SiTeS in C2/m by the Bethe-Salpeter equation for an X-ray absorption spectrum (on r²SCAN's bands) => BSE absorption cross-section at the first S K-edge peak 0.24 Mb
Ga₂SnTe in I4̄2d by HSE => Nv*K* for holes (HSE06) 1.7, smallest principal hole effective mass (HSE06) 0.35 m0, HSE06-calculated hole mass mh along the highest-mass direction 0.35 m0, smallest HSE06-calculated vertical energy distance from the hole band to the next band near the VB edge 0.01 eV, assured Nv*K* for holes (HSE06) 1.7, assured hole DOS mass mdh calculated with the HSE06 hybrid functional 0.50 m0
Bi₄Te₃Se₃ in R3m by perturbation theory (r²SCAN) => high-frequency dielectric constant ε∞ used in the AMSET calculation 18.5
ilmenite-type ZnSnO3 in R-3, temperature: 300, mass of: Sn, mass: 72.6 by Boltzmann equation in r²SCAN, with Sn's mass set to 72.6 => share of κ_lat due to interband phonon tunnelling at 300 K (r2SCAN, Boltzmann equation, mass substitution on one element) 5.00 %, four-phonon scattering fraction for heat-carrying modes at 300 K from the Boltzmann transport equation with r2SCAN and an altered atomic mass for one element 14.0 %, phonon MFP at 50% κL accumulation at 300 K from the r2SCAN BTE with the atomic mass of one element modified 40.6 nm, κph,a (300 K, r2SCAN BTE, modified mass for one atomic species) 7.85 W/(m·K), r2SCAN lattice thermal conductivity κ_lat in the b direction at 300 K from the Boltzmann transport equation with one element's mass altered 7.85 W/(m·K), r²SCAN Boltzmann transport lattice thermal conductivity κ_lat along c at 300 K with an artificial mass for one element 5.61 W/(m·K)
Cd2MnSnO6 in R3 by r²SCAN => bulk modulus B 160 GPa
C16 Zr₂Ni by r²SCAN => ΔHf -0.30 eV per atom; vs measured: formation enthalpy -93.61 kJ/mol (298 K, direct synthesis calorimetry)
Bi3Se2S2 in C2/m, (110) surface by r²SCAN+rVV10 => valence band maximum below the vacuum level 4.77 eV
Ba₃W₂O₉ in C2/c by HSE => magnetization M 0.00 μ_B/atom
HfZr₄N₅ in I4/m by r²SCAN with the coupling to phonons => r2SCAN Sommerfeld coefficient 13.94 mJ/(mol K²)
LaMg₂P₂ in P3̄m1 by r²SCAN, Reuss's bound at 300 K => bulk modulus in the Reuss approximation at T = 300 K from the r2SCAN meta-GGA 70.0 GPa
Be2Pb2AsP3 in C2 by HSE => calculated band gap 0.54 eV
BaNiO₃ in P6₃cm, temperature: 300, grain: 20 by r²SCAN => c-axis κ_lat at 300 K from first-principles Boltzmann transport (r²SCAN) 39.34 W/(m·K)
(100)-oriented AgCuIn₂Te₂Se₂ surface in C2 by r²SCAN+rVV10 (remark: perhaps lowered by a distortion) => surface energy per unit area 0.70 J/m^2
Sc₂SiO₅ in P1̄, temperature: 300 by r²SCAN => c-axis κ_lat at 300 K from first-principles Boltzmann transport (r²SCAN) 7.39 W/(m·K); vs measured: Sc2SiO5 (monoclinic C2/c): thermal conductivity 7.5 W/(m K) (single crystal, 303 K, undoped)
Sr₂Pb₂CuFeO₆ in Pnc2 by r²SCAN+U => magnetization M 0.00 μ_B/atom
In₂SnSe in I4̄2d by HSE06 with spin-orbit coupling where it matters, at 300 K => valence-band DOS effective mass md* from HSE06 0.86 m0
(001)-oriented Y₃Co₂B₂N₃ surface in I4/mmm by r²SCAN => surface energy per unit area 1.19 J/m^2
Ba₅NbN₅ in Pbcm by r²SCAN => calculated band gap 1.35 eV
YFe2B2 in I4/mmm by r²SCAN => shear elastic modulus 87 GPa, tensile modulus 217 GPa
La₂Zr₂O₇ pyrochlore by HSE => calculated min. direct gap 5.60 eV, calculated band-gap energy (incl. SOC) 5.58 eV
ScNiCu₂ in I4/mmm by r²SCAN => mass density 7.25 g/cc, energy above the convex hull of competing phases 58 meV per atom, cohesive energy (E_coh) 4.37 eV per atom, density of states at the Fermi energy 0.43 per eV per atom
(110)-oriented ScZr₂N₃ surface in I4/mmm by r²SCAN => work function φ 2.02 eV
(113)-oriented Pd₁₃Te₂ surface in P1̄ by r²SCAN => surface energy per unit area 1.19 J/m^2
Ti₈C₃N₄ in R3̄m by r²SCAN, from the optical spectrum => intraband plasma energy ħω_p 3.80 eV
ScTaN₂ in R3̄m by r²SCAN => shear elastic modulus 167 GPa, tensile modulus 418 GPa
ScAlO₃ in P6₃cm, temperature: 900, carriers: electrons, doping: 19 by r²SCAN => electron mobility μe at 900 K along the second-highest-mobility axis (AMSET) 0.0 cm²/Vs, relative contribution of polar optical phonons to electron scattering in the pure crystal at 900 K 96 %, inverse electron lifetime due to polar phonons in the impurity-free crystal at 900 K 757.2 per ps, AMSET-calculated mobility at 900 K for an electron concentration of 10¹⁹ cm⁻³ 0.0 cm²/Vs, electrical conductivity σ calculated with AMSET for 10¹⁹ cm⁻³ electron doping at 900 K 0.00 S/cm, peak n-type thermoelectric power factor S²σ at 900 K along the most favorable axis, from AMSET 2.0 μW/(cm K²)
Ca₂Rh₃Ge in R3̄m by G0W0@r²SCAN => τe at 2 eV (G₀W₀) 6.2 fs, G0W0 electron inelastic mean free path at 2 eV 3.5 nm, G0W0 electron inelastic mean free path at 5 eV 0.8 nm, τh at 2 eV (G₀W₀) 3.2 fs, inelastic mean free path (IMFP) of 2 eV holes from G₀W₀ 0.8 nm
Ba2Cu(AsO4)2 in C2/m by HSE => calculated min. direct gap 4.27 eV, calculated band-gap energy (incl. SOC) 4.20 eV
AgZnGaSe₃ in C222₁, window: 150 450 by HSE => position of the strongest Raman peak between 150 and 450 cm⁻¹ (HSE06) 182 cm-1, absolute Raman efficiency of the dominant line in the 150 to 450 cm⁻¹ window at the HSE06 level 774.4 10⁻⁹ per cm and steradian, total Raman scattering efficiency in the 150–450 cm⁻¹ range (HSE06, LO modes excluded) 1845.9 10⁻⁹ per cm and steradian, area of the dominant Raman band in the 150–450 cm⁻¹ window normalised to the whole-spectrum area, from the HSE06 hybrid functional 33 %, ω_max(Γ) in HSE06 without LO-TO splitting 254 cm-1
CaGa2Te4 in Cccm by a fit to the RPA's screening (on r²SCAN's bands) => screening wave vector 1.16 Å⁻¹
CdZn₃S₄ in P4̄3m, temperature: 300, carriers: holes, doping: 19 by r²SCAN => AMSET hole mobility along the second-best axis at 300 K 20 cm²/Vs, polar optical phonon (POP) fraction of intrinsic hole scattering at 300 K 91 %, hole POP scattering rate at 300 K (undoped crystal) 79.8 per ps, AMSET carrier mobility at a p-type doping level of 10¹⁹ cm⁻³ and T = 300 K 20 cm²/Vs, σ (p = 10¹⁹ cm⁻³, 300 K, AMSET) 32 S/cm, maximum p-type power factor along the best axis at 300 K from AMSET 30.0 μW/(cm K²)
Mg₃Hg₂Se₅ in I4̄m2 by TASK => calculated band gap 1.53 eV